Simulation summary

We ran PBE on a sheet of WV2MoO10 (-0.5% biaxial strain in its plane) and found that its electron affinity is 5.45 eV. We ran RPBE on anatase-type zirconia and found that its static permittivity is 18.6. In the lab, ZrO2 (phase not stated) shows a static permittivity of 25 (approximate value). We ran WC on Mg3HgF8 in C2/m and found that its lowest optical phonon at the zone centre (negative if imaginary) is 53.31 cm⁻¹. We ran MACE-MPA-0 (machine-learned potential) on W₂Mo₂SeTe₇ in P3m1 (remark: doubtful: it includes the strain energy of another functional's geometry) and found that its energy of formation is -0.25 eV/atom. We ran r2SCAN on Zn₆S₅Se in P3m1 and found that its density is 4.349 g/cm³, its mean distance to the nearest neighbour is 2.343 Å, its lattice constant a is 3.838 Å, its lattice constant c is 18.90 Å and its mean distance from the Zn site to its 4 nearest neighbours is 2.355 Å. When Ti3W3Ru7 in R3m (-2.4% biaxial strain in the (0001) plane) is calculated with PBEsol, the lattice constant a is 4.894 Å, the lattice constant c is 27.04 Å, the density is 12.46 g/cm³, the mean distance to the nearest neighbour is 2.563 Å, the shortest distance from W to its first shell of neighbours is 2.764 Å and the longest distance from W to its first shell of neighbours is 3.103 Å. When B2 MgSc in Pm-3m (+2% uniaxial strain along [110], other dimensions held) is calculated with PET-MAD-S 1.6 (machine-learned potential), the lowest optical phonon at the zone centre (negative if imaginary) is 259.3 cm⁻¹. We ran MACE-MPA-0 (machine-learned potential) on ScYAl₂O₆ in R3 and found that its shear modulus (Hill average) is 80.70 GPa, its Young's modulus (Hill average) is 210.2 GPa, its elastic constant C11 is 314.2 GPa, its elastic constant C12 is 148.8 GPa, its elastic constant C13 is 96.05 GPa and its elastic constant C33 is 294.5 GPa. We ran PET-OMat-S+D3(BJ) (machine-learned potential) on SnPtS₄ in C2/m (uniaxial [001] strain of +3%, laterally clamped) and found that its energy relative to the unstrained cell is 8.663 meV/atom and its uniaxial stress, positive in tension is 4.311 GPa. When Mg₂HfZrSi₂ in P3̄m1 is calculated with SevenNet-l3i5 (machine-learned potential), the energy of formation is -0.23 eV/atom. When MnCu3 in Pm-3m is calculated with PBE (remark: not the ground state), the calculated band gap is 0.00 eV. When a 2D sheet of ScInSb₂Te₆ is calculated with PET-OMat-S (machine-learned potential), the energy of formation is -0.42 eV/atom. When AgBa₃N in P6₃/mmc is calculated with MS2 (remark: doubtful), the density of states within about 0.2 eV of the Fermi level is 0.780 states/eV per atom. We ran PET-OMat-S (machine-learned potential) on Pt₄Bi₇Sb in R3 (under biaxial strain of -0.8% in the (0001) plane) and found that its energy relative to the unstrained cell is 0.971 meV/atom and its mean in-plane stress, positive in tension is -0.770 GPa. We ran PET-OMat-S (machine-learned potential) on Fe₆AlPN₂ in I4̄2m and found that its energy of formation is -0.27 eV/atom. We ran r2SCAN on zinc metagermanate ilmenite and found that its energy of formation is -1.76 eV/atom. We ran HSE03 on PbMnCl6 in Pmma and found that its largest spin moment on one atom is 4.050 μB. We ran PBE+D3(BJ) on WSeS (tungsten sulfoselenide) in Cm and found that its calculated smallest direct gap is 1.257 eV. In experiments on WSeS (alloy, P63/mmc), the optical gap is 1.77 eV (1 layer, micro-photoluminescence peak). We ran LDA on Ni₆HgSn in R3̄m (remark: doubtful: it includes the strain energy of another functional's geometry) and found that its energy of formation is 0.01 eV/atom. We ran HSE06 on CsMnI3 in P63/mmc and found that its calculated band gap is 3.99 eV. We ran r2SCAN on Sc₂PbSnO₆ in R3 and found that its hole mass (harmonic mean over directions) is 2.484 m_e. We ran PBEsol on Li₆NAs in P6̄m2 and found that its volume is 12.2 Å³/atom. We ran PBEsol on WMoC2 in P63/mmc and found that its calculated band gap is 0.00 eV. In experiments on WMoC2 (hexagonal, P-6m2), the band gap is 0 eV (a metal, no gap). We ran PBE on Al2SeS in Pmn21 and found that its density is 2.685 g/cm³, its mean distance to the nearest neighbour is 2.355 Å, its lattice constant a is 3.750 Å, its lattice constant b is 5.813 Å, its lattice constant c is 9.362 Å and its mean distance from the Al site to its 4 nearest neighbours is 2.441 Å.